We ran DFT (PBEsol) on MgCd4S2Se3 [R3m] (-1.5% uniaxial strain along [0001]) (remark: doubtful) and found that its mean electronic relative permittivity is 6.697 and its long-wavelength refractive index (mean over directions) is 2.588.
We ran GAM on CaZn2WO6 [R3] and found that its mean electronic relative permittivity is 4.623, its long-wavelength refractive index (mean over directions) is 2.150 and its birefringence (extraordinary less ordinary index) is -0.048.
When CsRbCaBr4 [I4mm] is calculated with DFT (PBEsol), the mean electronic relative permittivity is 2.846, the long-wavelength refractive index (mean over directions) is 1.687 and the birefringence (extraordinary less ordinary index) is -0.002.
In experiments on ZnSe (F-43m) at ambient pressure, the electronic permittivity is 5.9. In experiments on ZnSe (cubic, F-43m) at ambient pressure, the refractive index is 2.6 (single crystal, at 633 nm). We ran HLE16 on cubic zinc selenide (at 1 GPa) and found that its mean electronic relative permittivity is 5.118, its long-wavelength refractive index (mean over directions) is 2.262 and its birefringence (extraordinary less ordinary index) is 0.000.
We ran AK13 on RbNaTeCl6 [P312, no. 149] and found that its mean electronic relative permittivity is 2.511, its long-wavelength refractive index (mean over directions) is 1.585 and its birefringence (extraordinary less ordinary index) is -0.045.
We ran DFT (PBEsol) on CaGeSe2 [Pm, no. 6] (remark: doubtful) and found that its mean electronic relative permittivity is 14.67 and its long-wavelength refractive index (mean over directions) is 3.830.
When MgCdHg2S4 [I-42m, no. 121] is calculated with DFT (PBEsol) (remark: doubtful), the mean electronic relative permittivity is 7.397 and the long-wavelength refractive index (mean over directions) is 2.720.
When KPtO6I [P312, no. 149] (+1.5% biaxial strain in the (11-20) plane, other dimensions held) is calculated with r2SCAN+D3(BJ), the mean electronic relative permittivity is 3.785 and the long-wavelength refractive index (mean over directions) is 1.945.